Computed values

| compound | symmetry | case | lab value | functional | result |
|---|---|---|---|---|---|
| Ca3Ga4Si2 | - | (110) film, about 8 Å thick (on the ordered crystal's own axes), with Sr for the outermost Ca | - | LDA | DOS near EF (about ±0.2 eV) 0.544 states/eV per atom |
| tantalum tungsten nitride Ta2WN3 | P-6m2, #187 | (11-20)-oriented surface, 8.7 Å thick film | - | EV93 | DOS near EF (about ±0.2 eV) 0.384 states/eV per atom |
| palladium selenide PdSe | - | slab cut parallel to the (11-20) plane, thickness of about 11 Å, with substitution of the outermost Se by S | - | PBEsol | mean distance to the closest neighbouring atom 2.446 Å; thickness t measured between outermost atomic centres 8.791 Å; substituent–host NN distance in the slab 2.393 Å |
| titanium cobalt germanide TiCo4Ge6 | - | slab cut parallel to the (100) plane, slab thickness of about 9 Å, indexed in the ordered cell, Co atoms nearest the surface replaced with Ir | - | PBEsol | DOS near EF (about ±0.2 eV) 0.650 states/eV per atom |
| Ta2Cu intermetallic | Fmmm, #69 | - | - | r2SCAN | calculated E_gap 0.00 eV |
| Rh3Ni | I4/mmm | (100) surface, 3.7 Å film | - | PBEsol | DOS near EF (about ±0.2 eV) 2.035 states/eV per atom; spin polarization ratio near the Fermi energy -19.55 %; max. atomic spin moment ms 0.459 μ_B |
| c-BAs | - | - | refractive index = 3.04 (at 908 nm, Fabry-Perot interference) | PBEsol | strong-absorption onset (α = 10 μm⁻¹) 3.296 eV; reflectance at 589 nm 30.38 %; RI at 589 nm 3.456; extinction coefficient at 589 nm 0.000; RI at 193 nm 2.245; extinction coefficient at 193 nm 3.268 |
| Zr2Ta3Ir | P63/mmc | (10-10) surface, 4.8 Å film | - | r2SCAN+SOC | work function φ 3.81 eV |